Simulation summary

| compound | symmetry | method | mean atomic volume [Å^3/atom] | expt. |
|---|---|---|---|---|
| Ca2Cu2Si | C2/c, No. 15 | DFT (r2SCAN) | 19.5 | - |
| Lu2Hf4C3N3 | P2/m | SevenNet-l3i5 (machine-learned potential) | 12.7 | - |
| Cs2Rb2Cd4Sb3As | I4mm, No. 107 | DFT-PBEsol | 33.3 | - |
| LaCuS2 | Pnma | SevenNet-l3i5 (machine-learned potential) | 23.5 | LaCuS2 (P21/c): volume 20.86 Å³/atom (diffraction) |
| ZrIr2 | I41/amd | DFT-PBEsol | 15.9 | ZrIr2 (Fd-3m): volume 16.61 Å³/atom (diffraction) |
| In5GeSe2S2 | C2/m | DFT (r2SCAN) | 23.4 | - |
| Sc4RhAg3 | P4/mmm, No. 123 | DFT (LDA) | 17.8 | - |
| CsAuTe | Pmma, No. 51 | hybrid DFT (HSE06) | 42.2 | volume 39.55 Å³/atom (diffraction) |